Simulation summary

With GGA-PBEsol, we obtain for Th4Si3Te2 (P-3m1) a transport spin polarisation P_t (negative for minority spin) of 0.0 % and an intermediate plasma frequency ω_p normalized to the smallest ω_p of 4.7.
With HSE06, we obtain for Ge₂K₂O₇Sn₂ (No. 164) a calculated E_g^dir of 4.06 eV.
With r2SCAN+rVV10, we obtain for zincite (OZn) a ρ of 5.77 g/cc, an energy relative to the most stable decomposition products of -954 meV per atom and a cohesive energy of 3.93 eV per atom. In the lab, it shows a density of 5.7 g/cm³ (hexagonal, 293 K) and a cohesive energy of 728.18 kJ/mol (atomisation enthalpy at 298 K).
With r2SCAN with spin-orbit coupling, we obtain for TlSiH2Br (P21/m) a VB-edge spin splitting Δ_v from r2SCAN of 0.000 meV, a Rashba parameter at the VBM (r2SCAN) of 0.00 eV Å, a r2SCAN spin splitting at the conduction band minimum of 0.000 meV, a Rashba coupling strength α_R at the bottom of the conduction band in r2SCAN of 0.00 eV Å and a valley splitting at the valence band maximum (r2SCAN) of 0.000 meV.
With HSE06, we obtain for ordered Cs₀.₅K₀.₅SnP (No. 194) a calculated E_g of 1.0 eV.
With r²SCAN, we obtain for AgSnTeI (P3m1) a magnetic moment per atom of 0.0 μ_B/atom.
With r²SCAN, we obtain for Cu₂P₂Zr (No. 164) a ΔE_f of -0.8 eV per atom.
With HSE06, we obtain for Br₂Cl₂Te (No. 13) a calculated E_g of 3.1 eV.
Calculations on AlCu₂LiP₂ (No. 115) with r²SCAN yield a magnetic moment per atom of 0.0 μ_B/atom.
With r2SCAN+U, we obtain for ilmenite-type MnO₃Sn a cell volume per atom of 12 Å³ per atom. In experiments on it, the volume is 12.02 Å³/atom (diffraction).
With r²SCAN, we obtain for Mn₂S₄Sn (No. 65) a DOS effective mass of electrons m_de of 0.53 m_e, a minimum directional electron effective mass of 0.38 m_e, a m*_e along the heaviest axis of 0.60 m_e, a CB to CB+1 separation ΔE at the CBM k-point of 1.75 eV, a density of states effective mass of holes m_dh of 0.95 m_e and a hole effective mass in the lightest direction of 0.35 m_e.
Calculations on Se₂Si (No. 146) with HSE06 yield a calculated E_g^dir of 3.50 eV.
With r2SCAN+rVV10, we obtain for Br₄NNbPt (No. 75) a ρ of 5.47 g/cc, an energy relative to the most stable decomposition products of 444 meV per atom and a cohesive energy of 3.73 eV per atom.
Calculations on AgYTe2 (P3m1) with r²SCAN yield a magnetic moment per atom of 0.0 μ_B/atom.
Calculations on In₂MgS₄ (No. 91) with r²SCAN yield a ΔE_f of -1.0 eV per atom.
Calculations on K2Ti(OH)6 (R-3) with r²SCAN yield a ρ of 2.57 g/cc, an energy relative to the most stable decomposition products of 6 meV per atom and a cohesive energy of 4.21 eV per atom.
With r²SCAN, we obtain for CK₂O₃ (No. 14) a calculated E_g of 4.6 eV.
Calculations on CsF₂Tl (No. 166) with r²SCAN yield a magnetic moment per atom of 0.0 μ_B/atom.
Calculations on NaO₃Ta (No. 161) with r2SCAN+rVV10 yield a min ω_opt(Γ) of 76 1/cm and a highest Γ-point phonon frequency including LO–TO splitting of 959 1/cm.
With r²SCAN, we obtain for RbPtTe (P63/mmc) a calculated E_g of 0.0 eV.
With a learned potential, on a structure that the potential relaxed and DFT didn't, we obtain for F₂O₃ScTa (No. 6) a volume after relaxation with a machine-learning interatomic potential instead of DFT of 12.90 Å³ per atom, a formation energy from a machine-learning potential on its own relaxed structure without DFT relaxation of -3.609 eV per atom and a ML-potential decomposition energy (negative if stable, structure relaxed by the potential and not by DFT) of 58 meV per atom.
With r²SCAN, we obtain for NbRe₂Si (No. 225) a ΔE_f of -0.2 eV per atom.
Calculations on ordered Mg₀.₅Hg₀.₅Se (No. 122) with r2SCAN+rVV10 yield a ΔE_f of -0.8 eV per atom.
Calculations on TaO2F (Pmma) with HSE06 yield a ΔE_f of -3.1 eV per atom.
Calculations on periclase (MgO) with HSE06 yield a calculated E_g of 6.5 eV. Measurements on it find a band gap of 7.7 eV (direct, optical).
With GGA-PBEsol, we obtain for La2CoGaO6 (R-3) a Debye-averaged speed of sound of 2.75 km s⁻¹, a highest acoustic velocity v_max over all propagation directions of 6.58 km s⁻¹, a minimum acoustic velocity v_min over all propagation directions of 1.56 km s⁻¹, a characteristic acoustic impedance of the polycrystalline material of 43.7 MRayl and a Cahill's glass limit of the phonon thermal conductivity at 300 K of 1.04 W/mK.
Calculations on CuIn₃Se₆Tl₂ (No. 160) with HSE06 yield a calculated E_g of 0.5 eV.
Calculations on PdSn₂ (No. 225) with r²SCAN yield a ΔE_f of -0.3 eV per atom. Experimentally, PdSn2 (I41/acd) has a formation enthalpy of -150 kJ/mol (at 300 K, by direct drop calorimetry).
Calculations on ordered K₀.₅Na₀.₅NbO₃ (No. 146) with r2SCAN+rVV10 yield a ΔE_f of -2.8 eV per atom.
Calculations on Ba₂Mg₂O₁₂Sb₂W (No. 149) with r²SCAN yield a magnetic moment per atom of 0.0 μ_B/atom.
Calculations on ordered CuIn₀.₅Ga₀.₅S₂ (No. 82) with the Wannier-Mott model (on r2SCAN's masses and permittivity) yield a Wannier-Mott exciton radius of 41.2 Å and a Wannier-Mott exciton binding energy of 0.022 eV.
Calculations on AlSbI6 (R-3) with r2SCAN+rVV10 yield a ρ of 5.19 g/cc, an energy relative to the most stable decomposition products of 108 meV per atom and a cohesive energy of 2.35 eV per atom. In experiments on AlSbI6 (monoclinic), the density is 4.39 g/cm³ (calculated from X-ray cell).